formula  symmetry  case  theory  atomic volume [A^3/atom]  measured
SnBi4S7  P-3m1, No. 164  uniaxially strained by +2.4% along [11-20]  DFT-LDA  24.3  -
AgCu2Zn4  I4/mmm, No. 139  -  PET-OMAD-S (machine-learned potential)  13.7  -
V2CrFe  Fm-3m, No. 225  -  r2SCAN meta-GGA  11.8  -
1T-VTe2  -  -  rVV10  26.6  VTe2 (C2/m): volume 24.47 Å³/atom (diffraction)